Crystal  Symmetry  System  experiment  Theory  Remark  ω<sub>max</sub>(Γ) [1/cm]
Ru<sub>2</sub>Si  #225  -  -  rev-vdW-DF2  without LO-TO splitting  392
L21 MnCo<sub>2</sub>Al  -  -1.2% biaxial strain in the (111) plane  -  DFT-PBEsol  without LO-TO splitting  376
Ta<sub>3</sub>Cu  #223  -  -  PET-OMAD-S (machine-learned potential)  without LO-TO splitting  234
In4Al2PAs5  P3m1  -  -  DFT-r2SCAN  without LO-TO splitting  382
WTe3Se8  R-3m  at 1 GPa  -  rVV10  without LO-TO splitting  198
Ta<sub>6</sub>NiPt<sub>3</sub>  #38  +1.5% biaxial strain in the (100) plane  -  PET-OMat-S (machine-learned potential)  without LO-TO splitting  174
Ga3AlBP5  R3m  -2.25% uniaxial strain along [11-20]  -  DFT-r2SCAN  without LO-TO splitting  710
Y<sub>3</sub>GaO<sub>6</sub>  #36  -  -  DFT-HSE06  without LO-TO splitting  685
Nb<sub>2</sub>ZnC  #194  -1% biaxial strain in the (10-10) plane  -  DFT-PBEsol  without LO-TO splitting  684
GaSbAs<sub>2</sub>  #166  -  -  PET-MAD-S 1.6 (machine-learned potential)  without LO-TO splitting  170
ScAl<sub>5</sub>N<sub>6</sub>  #156  -  -  DFT-PBEsol  without LO-TO splitting  829
Cd<sub>5</sub>S<sub>2</sub>Se<sub>2</sub>Te  #160  -  -  DFT-r2SCAN  without LO-TO splitting  285
wurtzite indium monoantimonide  -  -  InSb (zinc blende, F-43m): highest zone-centre phonon = 180 cm⁻¹ (Raman spectroscopy)  SevenNet-0 (machine-learned potential)  without LO-TO splitting  154
Cd4HgS3Se2  Imm2  -  -  PET-OMat-S+D3(BJ) (machine-learned potential)  without LO-TO splitting  282
AuC<sub>2</sub>N<sub>3</sub>  #63  -  -  rVV10  without LO-TO splitting  2349
AlInSi<sub>2</sub>S<sub>6</sub>  #8  +2.4% uniaxial strain along [100], other dimensions held  -  HSE06+D3(BJ)  without LO-TO splitting  597
Ba4SbBiO  I4mm  -  -  DFT-HSE06  without LO-TO splitting  238
YRu<sub>2</sub>P<sub>2</sub>  #139  on the lattice of ScRu2P2  -  DFT-PBEsol  without LO-TO splitting  507
Cs<sub>3</sub>NaAuI<sub>2</sub>Cl  #6  -  -  DFT-r2SCAN  without LO-TO splitting  145
W<sub>3</sub>Fe<sub>5</sub>  #123  at 3 GPa  -  EAM (force field)  without LO-TO splitting  272
TiCrNiAl  #216  -  -  DFT-r2SCAN  without LO-TO splitting  321
Ta4WRu  P4/mmm  -  -  MACE-MPA-0 (machine-learned potential)  without LO-TO splitting  185
CaMgIn  #129  at 2 GPa  -  PET-OMat-S (machine-learned potential)  without LO-TO splitting  242
KRbLaYTe<sub>4</sub>  #10  -  -  PET-OMat-S (machine-learned potential)  without LO-TO splitting  157